First-principles data

Formula, Symmetry, System, Theory, Remark, Result, observed
SmCr2Cu2Al, P6/mmm, -, DFT (PBE), -, length of lattice vector a 9.076 Å; lattice parameter c 4.297 Å, -
TiCd, P4/nmm, -, DFT (PBEsol), -, average DOS within approximately ±0.2 eV of the Fermi level 0.615 states/eV per atom; unscreened plasma energy averaged over polarisation directions 4.317 eV; in-plane Drude plasma frequency 4.518 eV; Drude ħω_p (c-axis component) 3.882 eV; ρ × λ (directional average) 14.41 10⁻¹⁶ Ω m²; resistivity–mean free path product in the basal plane 12.70 10⁻¹⁶ Ω m², -
LiBiO3, R-3c, -, DFT (PBE), -, calculated band gap 0.62 eV, LiBiO3 (Pccn): band gap 1.63 eV
marcasite iron disulfide, Pnnm, -, DFT (r2SCAN), -, polycrystalline shear modulus in the Voigt-Reuss-Hill approximation 136.3 GPa; VRH Young's modulus 316.2 GPa; ν (Hill average) 0.160; longitudinal sound velocity vl (polycrystalline) 8.268 km s⁻¹; transverse wave speed cT in a polycrystalline solid 5.259 km s⁻¹, "FeS2 (Pa-3): shear modulus 125.7 GPa (295 K, Voigt-Reuss-Hill average of measured elastic constants); FeS2 (pyrite, Pa-3): Young's modulus 299.9 GPa, Poisson's ratio 0.15 (isotropic polycrystalline average), longitudinal speed of sound 8.1 km/s, transverse speed of sound 5.45 km/s"
Ba2FeI6, Fm-3m, -, PET-MAD-S 1.6 (machine-learned potential), -, volume 36.1 Å^3/atom, -
VHfS2Se2, P-3m1, -, DFT (LDA), doubtful: it includes the strain energy of another functional's geometry, formation enthalpy -1.07 eV/atom, -
HfZr2AlN4, Pmm2, -, SevenNet-l3i5 (machine-learned potential), -, wavenumber of the lowest-lying optical phonon at the Brillouin zone centre (negative if imaginary) -226.6 cm-1, -
Mg2CdZnO4, P3m1, shear strain of +2.25% between the [1-100] and [0001] directions, DFT (LDA), -, elastic strain energy 0.676 meV per atom; τ 0.759 GPa, -